Compound & Symmetry & System & Theory & Remark & Result & measured \\
\hline
Fe-Ga compound FeGa & Pm-3m & constrained to the AgGa lattice & PBEsol+DMFT & - & long-time d-shell moment in the paramagnet (maximum over sites) 2.444 Bohr magnetons; largest unscreened (instantaneous) d-shell local moment 2.671 Bohr magnetons & - \\
Cu-In-Ga compound Cu2InGa4 & C2/m & constrained to the Ag2InGa4 lattice & PBEsol & - & electronic density of states near the Fermi level (within about 0.2 eV) 0.383 states/eV per atom & - \\
cuprous nitride & Pm-3m & under biaxial strain of -1.6% in the (110) plane & LDA & - & average volume per atom 12.8 Å3/atom & unstrained Cu3N (Pm-3m): volume = 13.87 Å³/atom (diffraction) \\
hafnium orthosilicate & I4_1/amd & +1.5% strain applied along the [110] axis & r2SCAN & - & lattice parameter a 6.577 Å; c 5.954 Å; ρ_calc 6.981 g/cm³; average nearest-neighbour interatomic distance 1.706 Å; shortest Hf nearest-neighbour distance 2.113 Å; longest Hf bond length in the first coordination shell 2.256 Å & unstrained HfSiO4 (hafnon (zircon type), I41/amd): a = 6.572, c = 5.963 Å (synthetic); unstrained HfSiO4 (hafnon, zircon type, I41/amd): density = 6.976 g/cm³ (from X-ray cell) \\
ZrV6Mn2 & C2/m & - & r2SCAN & - & average nearest-neighbor distance at the 14-coordinate Zr site 2.834 Å & - \\
vanadia & P-1 & - & rVV10 & doubtful & directional harmonic mean hole mass ⟨1/mh*⟩⁻¹ 2.874 m_e & - \\
B4NPAs2 & P-4m2 & - & TASK & - & directional harmonic mean hole mass ⟨1/mh*⟩⁻¹ 0.245 m_e; median optical transition energy 7.185 eV & - \\
Ba3As2S8 & P-3m1 & +1.5% biaxial strain in the (0001) plane & PET-MAD-S 1.6+D3(BJ) (machine-learned potential) & - & average volume per atom 27.1 Å3/atom & - \\
potassium chromium osmium oxide KCrOsO6 & P312 & - & r2SCAN & - & largest on-site spin moment 2.378 Bohr magnetons & - \\
C6H11F6N2P & P21/c & - & r2SCAN+rVV10 & - & computed direct band gap 5.180 eV & - \\
KGeP & R3m & - & DD-r2SCANH & - & computed E_gap 1.62 eV & - \\
Mn-Ta-Mo-Ir compound MnTaMoIr & P-43m & - & r2SCAN & doubtful & formation energy -0.30 eV atom⁻¹ & - \\